Crystal; Symmetry; Case; Method; Remark; Result; experiment
Bi2CoNiO6; P4mm, No. 99; -; rev-vdW-DF2; -; "cell length a 3.712 Å; cell length c 8.426 Å; calculated density 9.035 g/cm^3; mean NN distance 1.983 Å; minimum first-shell coordination distance d_min of Co 1.831 Å; longest Co–neighbour distance in the first coordination sphere 1.881 Å"; -
C6Si3Sn; R3m, No. 160; -; LDA; doubtful: it includes the strain energy of another functional's geometry; formation energy per atom 0.90 eV/atom; -
ZrTi4N5; I4/m; -; GGA-PBEsol; -; "cell length a 6.772 Å; cell length c 4.297 Å; calculated density 5.944 g/cm^3; mean NN distance 2.083 Å; minimum first-shell coordination distance d_min of N 2.067 Å; longest N–neighbour distance in the first coordination sphere 2.200 Å"; -
InS2SbTe; Imm2, No. 44; -; optB86b-vdW; -; calculated E_gap 0.25 eV; -
In2Ga3PSb4; R3m; -3% biaxial strain in the (10-10) plane; WC; -; atomic volume 28.7 A^3/atom; -
C4Ge2Si5Sn; P3m1, No. 156; +0.5% biaxial strain in the (10-10) plane; PET-OMAD-S (machine-learned potential); -; "E(ε) − E(0) 0.638 meV per atom; average in-plane normal stress (+ tensile, − compressive) 1.352 GPa"; -
InS (indium monosulfide); Pnnm, No. 58; +3.6% biaxial strain in the (100) plane; GW (G0W0@PBE); -; calculated direct gap E_g,dir 2.088 eV; unstrained InS (orthorhombic, Pnnm): smallest direct gap 2.58 eV (single crystal, 10 K, optical absorption)
Hf2Se6V; -; isolated sheet, +1% biaxial strain in its plane; PW91; -; vacuum work function 5.62 eV; -
CCr2N; R-3m, No. 166; spins alternating (11-20) planes; AM05; doubtful: it includes the strain energy of another functional's geometry; ΔE vs. ferromagnetic start 34.07 meV per Cr atom; -
F6Fe3LiO2; P21/c, No. 14; -; PBE+U; -; total magnetic moment per atom 0.00 μ_B/atom; -
AsNb6P5; Cm, No. 8; -1% uniaxial strain along [001]; GGA-PBE; -; "longest As–neighbour distance in the first coordination sphere 2.609 Å; average Poisson strain 0.336 %"; -
2H-MoTe2; P63/mmc; -; HSE06@PBE; -; calculated direct gap E_g,dir 1.464 eV; smallest direct gap 1.06 eV (roughly, as the A exciton's energy, at an unstated temperature, by spectroscopic ellipsometry, on exfoliated multilayer flakes)
BP (boron phosphide); P63/mmc, No. 194; -; rSCAN; doubtful: it includes the strain energy of another functional's geometry; formation energy per atom 0.86 eV/atom; BP (F-43m): formation enthalpy -115 kJ/mol, or -0.598 eV per atom (give or take 0.024, from β-rhombohedral boron and white phosphorus, at 298 K, by fluorine combustion calorimetry)
SiC (silicon carbide); P-6m2, No. 187; -; SevenNet-0 (machine-learned potential); -; energy per atom referenced to the P63mc structure 1166 meV per atom; -
MgCdZnO3; Cm; -; LDA; -; calculated direct gap E_g,dir 0.612 eV; -
AsGa2P; P3m1, No. 156; P3m1 order with 17% unlike pairs; GW (G0W0@PBE); -; calculated E_gap 1.74 eV; GaP0.5As0.5 (alloy, F-43m): band gap 2.05 eV